Simulation summary

[r2SCAN+rVV10] chalcopyrite CuInTe₂: me* in the ab plane = 0.061 mₑ, electron effective mass along the c axis = 0.073 mₑ [measured: electron mass = 0.155 m_e (density-of-states, n-type, carrier concentration vs temperature), electron mass = 0.155 m_e (density-of-states, donor degeneracy factor 1/2 assumed, carrier concentration vs temperature)]
[r2SCAN+U] CrO₄V (Pmn2₁): calculated band-gap energy = 0.7 eV [measured: CrO4V (Cmcm): optical gap = 2.62 eV (from a Tauc plot for direct transitions, at room temperature, by optical absorption, on a pressed polycrystalline pellet)]
[r2SCAN] orthorhombic BaGeO₃: C11 = 97.3 GPa, C12 = 48.3 GPa, C13 = 33.0 GPa, C22 = 96.9 GPa, C23 = 35.3 GPa, C33 = 80.0 GPa
[r2SCAN] Al₂Co₃Fe (P4/mmm) (remark: metallic, and in good metals electrons carry most of the heat): ratio of bulk to shear moduli (K/G) = 1.53, longitudinal wave speed cL = 7.15 km/s, transverse wave speed cT = 4.23 km/s, Debye velocity = 4.68 km/s, Debye characteristic temperature = 619 K, κph,min = 1.7 W m⁻¹ K⁻¹
[r2SCAN] BBaCu₂Se₄ (I-42m): principal component of the electric field gradient at the selenium site = -26.1 ×10²¹ V/m², asymmetry parameter η of the Se EFG tensor = 0.27
[r2SCAN] Sc2MnPd (P4/mmm): average QTAIM atomic volume of Sc = 11.8 Å^3, average QTAIM atomic volume of Mn = 23.8 Å^3, average QTAIM atomic volume of Pd = 26.4 Å^3
[r2SCAN] AlIrNiTa (I-4m2): saturation magnetic polarisation Js = 0.21 T, spin polarization P at the Fermi energy = -59 %
[r2SCAN + spin-orbit coupling] ZnCr4Se8 (F-43m): Cr orbital magnetic moment (spin quantization axis along a) = -0.011 Bohr magnetons
[r2SCAN] IrPdTi₂ (Fm-3m): absorptive part of the interband relative permittivity at 3 eV = 13, absorptive part of the interband relative permittivity at 5 eV = 14
[r2SCAN+rVV10] CsRb2AlBi2 (Ibam): occupied Bi 6s band center relative to the valence band maximum = -10.02 eV, bismuth 6p occupation number per atom = 4.2, occupied Bi 6p band center relative to the valence band maximum = -1.27 eV
[r2SCAN] Ca₃Ge₃Si (C2/m): bare conduction-electron plasma energy Ep = 2.33 eV, unscreened plasma energy (minimum over polarisation directions) = 1.64 eV, lowest volume plasmon energy Ep = 13.97 eV, αs (opaque sample) = 52 %, daylight transmittance of a 10 nm film = 31 %, hyperbolic window width = 0.00 eV
[r2SCAN] AgAl₃La₄ (P4/mmm): absorptive part of the interband relative permittivity at 0.5 eV = 31, absorptive part of the interband relative permittivity at 0.75 eV = 39, absorptive part of the interband relative permittivity at 1 eV = 33, absorptive part of the interband relative permittivity at 1.25 eV = 42, absorptive part of the interband relative permittivity at 1.5 eV = 35, absorptive part of the interband relative permittivity at 2 eV = 23
[r2SCAN] YMn5Al7 (Cm): bulk modulus = 88 GPa
[r2SCAN+rVV10] C13H13OP (Pc): modulus of elasticity in shear = 4.9 GPa, Young modulus = 13.0 GPa, transverse contraction ratio = 0.33, density = 1.37 g/cm3, incompressibility K = 12.1 GPa, universal elastic anisotropy index = 2.2
[r2SCAN] Ba2Cu2In (Cmmm): C44 = 22.4 GPa, C55 = 24.3 GPa, C66 = 22.0 GPa
[r2SCAN] Cu₆NbSe₈V (P-42m): E_form = -0.6 eV/atom
[r2SCAN] GeIrTm (Pnma): N_5d(EF) of Tm in states/(eV·Tm atom) = 0.31, N_5d(EF) of Ir in states/(eV·Ir atom) = 0.28, N_4s(EF) of Ge in states/(eV·Ge atom) = 0.025, N_4p(EF) of Ge in states/(eV·Ge atom) = 0.19
[r2SCAN+rVV10] Ba₃Bi₄Pd₂ (C2/m) (remark: metallic, and in good metals electrons carry most of the heat): ratio of bulk to shear moduli (K/G) = 2.33, longitudinal wave speed cL = 2.91 km/s, transverse wave speed cT = 1.52 km/s, Debye velocity = 1.70 km/s, Debye characteristic temperature = 157 K, κph,min = 0.32 W m⁻¹ K⁻¹
[r2SCAN+rVV10] C₁₂H₁₂CoN₂O₆V₂ (P-1): slope of Eg versus pressure = -27.2 meV/GPa, calculated dE_g/d ln V = 0.42 eV, calculated dE_g^dir/d ln V = 0.40 eV, log-log slope of magnetic moment versus volume = 0.02, incompressibility K = 15.4 GPa
[r2SCAN] Co₂NiZr₂ (Immm): log-log slope of magnetic moment versus volume = 4.45, incompressibility K = 151 GPa
[HSE06] MgMnS₄Sc (C2/c): calculated minimum direct energy gap = 1.32 eV
[r2SCAN+rVV10] AuCsSe₃Si (C2/m): hull distance = 8 meV atom⁻¹, cohesive energy = 3.68 eV/atom, density = 5.27 g/cm3, ΔEf with SOC = -0.750 eV/atom
[r2SCAN] Sb₂Zn₃ (P-42₁m): ħω_p = 0.81 eV, Fermi velocity vF (rms) = 3.53 ×10⁵ m/s, resistivity–mean free path product (ρλ) = 273 ×10⁻¹⁶ Ω m², smallest intraband plasma frequency = 0.71 eV, plasma frequency along the direction where it is highest = 0.86 eV, ρλ along the most favorable axis = 247 ×10⁻¹⁶ Ω m²
[r2SCAN+rVV10] AsBr₃Tl (C2/m): average QTAIM atomic volume of Tl = 32.0 Å^3, average QTAIM atomic volume of As = 24.6 Å^3, average QTAIM atomic volume of Br = 37.3 Å^3